First-principles data

Calculations on a two-dimensional structure of Fe$_{2}$SbCl with GGA-PBEsol yield a D(E) averaged from about 0.2 eV below to about 0.2 eV above E$_{F}$ of 0.392 states/eV per atom, a spin polarization P close to the Fermi level of 32.88 % and a largest single-site spin moment (m$_{max}$) of 2.377 μ_B.

With PBE+D2, we obtain for Cr$_{2}$Te$_{3}$ (dichromium tritelluride) (R$\bar{3}$, No. 148) a D(E) averaged from about 0.2 eV below to about 0.2 eV above E$_{F}$ of 0.303 states/eV per atom, a spin polarization P close to the Fermi level of 83.27 % and a largest single-site spin moment (m$_{max}$) of 3.133 μ_B. In the lab, Cr2Te3 (trigonal, Cr-deficient NiAs-type, P-31c) shows an ordered moment of 2.6 μB (for Cr, neutron diffraction).

Calculations on D022 VAl3 (I4/mmm) (+2.4% biaxial strain in the (001) plane) with r2SCAN+rVV10 yield a D(E) averaged from about 0.2 eV below to about 0.2 eV above E$_{F}$ of 0.224 states/eV per atom, a mean magnitude of the group velocity on the Fermi surface of 1.964 10⁵ m/s, a strain-induced change in total energy of 15.87 meV/atom and a mean biaxial stress (tension positive) of 7.056 GPa.

Calculations on Mg$_{4}$GaSb (R$\bar{3}$m, No. 166) with GGA-PBEsol (remark: doubtful) yield a D(E) averaged from about 0.2 eV below to about 0.2 eV above E$_{F}$ of 0.185 states/eV per atom.

Calculations on ordered Hf$_{0.6}$Zr$_{0.4}$N (Immm, No. 71) (uniaxial ε_[010] = -4.5%, ε$_{⊥}$ = 0) with GGA-PBEsol yield a D(E) averaged from about 0.2 eV below to about 0.2 eV above E$_{F}$ of 0.283 states/eV per atom, a strain-induced change in total energy of 54.48 meV/atom and a uniaxial stress (+ tensile, − compressive) of -36.84 GPa.

With r²SCAN, we obtain for TiHfSi (P6$_{3}$/mmc, No. 194) (+2.4% equibiaxial strain in (0001), other strain components zero) (remark: doubtful) a D(E) averaged from about 0.2 eV below to about 0.2 eV above E$_{F}$ of 0.317 states/eV per atom.

Calculations on ordered Si$_{0.5}$Ge$_{0.25}$Sn$_{0.25}$ (P3m1, No. 156) (+3% [11$\bar{2}$0] uniaxial strain) with GGA-PBE yield a D(E) averaged from about 0.2 eV below to about 0.2 eV above E$_{F}$ of 0.064 states/eV per atom.

Calculations on MnFe3B4 (Pm) with GGA-PBEsol yield a D(E) averaged from about 0.2 eV below to about 0.2 eV above E$_{F}$ of 0.611 states/eV per atom, a spin polarization P close to the Fermi level of -68.59 % and a largest single-site spin moment (m$_{max}$) of 1.589 μ_B.

Calculations on TiMoCo$_{3}$Al$_{3}$ (R$\bar{3}$m, No. 166) with GGA-PBEsol yield a D(E) averaged from about 0.2 eV below to about 0.2 eV above E$_{F}$ of 0.745 states/eV per atom, a spin polarization P close to the Fermi level of 18.33 % and a largest single-site spin moment (m$_{max}$) of 0.369 μ_B.

With revPBE, we obtain for WMoIrPt (Pmm2) (+1% uniaxial strain along [001]) a D(E) averaged from about 0.2 eV below to about 0.2 eV above E$_{F}$ of 0.510 states/eV per atom and a mean magnitude of the group velocity on the Fermi surface of 5.311 10⁵ m/s.

With GGA-PBE, we obtain for CrB-type calcium monosilicide (Cmcm, No. 63) (-3% [010] uniaxial strain) a D(E) averaged from about 0.2 eV below to about 0.2 eV above E$_{F}$ of 0.407 states/eV per atom, a mean magnitude of the group velocity on the Fermi surface of 3.464 10⁵ m/s, a strain-induced change in total energy of 5.899 meV/atom and a uniaxial stress (+ tensile, − compressive) of -2.730 GPa.

With r²SCAN, we obtain for Pd4In (P-6m2) a D(E) averaged from about 0.2 eV below to about 0.2 eV above E$_{F}$ of 1.074 states/eV per atom.

With GGA-PBE, we obtain for IrAl$_{2}$ (P4/mmm, No. 123) (+3% isotropic strain within the (001) plane) a D(E) averaged from about 0.2 eV below to about 0.2 eV above E$_{F}$ of 0.355 states/eV per atom, a mean magnitude of the group velocity on the Fermi surface of 7.712 10⁵ m/s, a strain-induced change in total energy of 25.66 meV/atom and a mean biaxial stress (tension positive) of 7.698 GPa.

Calculations on alpha-moly disilicide (uniaxial ε_[110] = +1.6%, ε$_{⊥}$ = 0) with rSCAN yield a D(E) averaged from about 0.2 eV below to about 0.2 eV above E$_{F}$ of 0.071 states/eV per atom.

Calculations on omega-elemental tantalum with GGA-PBE (remark: doubtful: the average over energy may be far from the value at the Fermi level itself, and can even change the other way) yield a D(E) averaged from about 0.2 eV below to about 0.2 eV above E$_{F}$ of 1.080 states/eV per atom.

With optB88-vdW, we obtain for NbMoS$_{3}$Se (P3m1, No. 156) a D(E) averaged from about 0.2 eV below to about 0.2 eV above E$_{F}$ of 0.475 states/eV per atom.

Calculations on NiMn$_{2}$Zn (P4/mmm, No. 123) with r²SCAN yield a D(E) averaged from about 0.2 eV below to about 0.2 eV above E$_{F}$ of 0.411 states/eV per atom, a mean magnitude of the group velocity on the Fermi surface of 4.888 10⁵ m/s, a spin polarization P close to the Fermi level of -16.05 % and a largest single-site spin moment (m$_{max}$) of 3.780 μ_B.

With GGA-PBEsol, we obtain for CaCeRu2O6 (R32) (at 2 GPa) a D(E) averaged from about 0.2 eV below to about 0.2 eV above E$_{F}$ of 0.602 states/eV per atom, a spin polarization P close to the Fermi level of -50.66 % and a largest single-site spin moment (m$_{max}$) of 0.739 μ_B.

With PW91, we obtain for CSi9 (I-4m2) (remark: doubtful) a D(E) averaged from about 0.2 eV below to about 0.2 eV above E$_{F}$ of 0.032 states/eV per atom.

Calculations on LaVMo$_{2}$ (P2/m, No. 10) (constrained to the HfVMo$_{2}$ lattice) with GGA-PBE yield a D(E) averaged from about 0.2 eV below to about 0.2 eV above E$_{F}$ of 0.999 states/eV per atom and a mean magnitude of the group velocity on the Fermi surface of 3.299 10⁵ m/s.

Calculations on Ge2Al2S5 (P-3m1) with LDA (remark: doubtful) yield a D(E) averaged from about 0.2 eV below to about 0.2 eV above E$_{F}$ of 0.037 states/eV per atom.

With GGA-PBE, we obtain for LiCuF$_{2}$ (P4/mmm, No. 123) (remark: doubtful) a D(E) averaged from about 0.2 eV below to about 0.2 eV above E$_{F}$ of 0.167 states/eV per atom.

Calculations on GeZn$_{2}$PSb (P4mm, No. 99) (at 1.5 GPa) with GGA-PBE yield a D(E) averaged from about 0.2 eV below to about 0.2 eV above E$_{F}$ of 0.331 states/eV per atom.

With GGA-PBE, we obtain for TiWRu$_{2}$ (P4/mmm, No. 123) a D(E) averaged from about 0.2 eV below to about 0.2 eV above E$_{F}$ of 0.714 states/eV per atom and a mean magnitude of the group velocity on the Fermi surface of 4.520 10⁵ m/s.